We ran r²SCAN+rVV10 on CuPdSn2S6 in #8 and found that its volume is 23.0 Å³/atom.
When La2Cu2AlGa5 in #38 (-1.2% uniaxial strain along [001]) is calculated with PET-OMat-S (machine-learned potential), the volume is 19.5 Å³/atom.
We ran DFT-PBEsol on Pd3Ge in Fm-3m and found that its volume is 14.5 Å³/atom.
We ran rVV10 on C18H16Cl2N4Pd in #2 (at 0.5 GPa) and found that its volume is 10.0 Å³/atom. As measured, C18H16Cl2N4Pd (P-1) at ambient pressure has a volume of 10.83 Å³/atom (293 K, diffraction).
When LiMnAsO in Pmma is calculated with WC, the volume is 13.8 Å³/atom.
We ran hybrid DFT (HSE06) on rorisite (CaFCl) in #129 (+2.4% biaxial strain in the (001) plane) and found that its volume is 17.6 Å³/atom. Experimentally, unstrained CaFCl (P4/nmm) has a volume of 17.23 Å³/atom (diffraction).
We ran MACE-MPA-0 (machine-learned potential) on La2ZnIrO6 in #14 (at 5 GPa) and found that its volume is 12.6 Å³/atom.
We ran DFT (r2SCAN) on brookite (titanium dioxide) (+1.5% biaxial strain in the (001) plane) and found that its volume is 10.9 Å³/atom. Experimentally, unstrained TiO2 (Pbca) has a volume of 10.72 Å³/atom (diffraction).